First-principles data

According to GGA-PBEsol, diamond (C) has a volume per atom of 6 A^3/atom. In experiments on it, the volume is 5.67 Å³/atom (293 K, diffraction). According to GGA-PBEsol, B1 ClTl has a volume per atom of 32 A^3/atom. Experimentally, ClTl (Pm-3m) has a volume of 29.68 Å³/atom (diffraction). At the GGA-PBEsol level, tetragonal CuGa2Ir (space group P4/mmm) shows a volume per atom of 13 A^3/atom. According to PET-OMAD-S (machine-learned potential), 2H-SiC (space group P63mc) (+1.5% biaxial strain in the (10-10) plane) has a volume per atom of 11 A^3/atom. In the lab, unstrained SiC (P63mc) shows a volume of 10.34 Å³/atom (diffraction). According to DFT-LDA, fluorite-type F2Sr has a volume per atom of 15 A^3/atom. Experimentally, it has a volume of 15.54 Å³/atom (diffraction). At the DFT-LDA level, tetragonal PbSe2 (space group P42/mnm) shows a volume per atom of 30 A^3/atom. According to r²SCAN, rock-salt CaSe (at 6 GPa) has a volume per atom of 24 A^3/atom. At the PBE+rVV10L level, 4H-Ag (at 7.5 GPa) shows a volume per atom of 16 A^3/atom. When Ag (P63/mmc) at ambient pressure is measured, the volume is 18.04 Å³/atom (diffraction).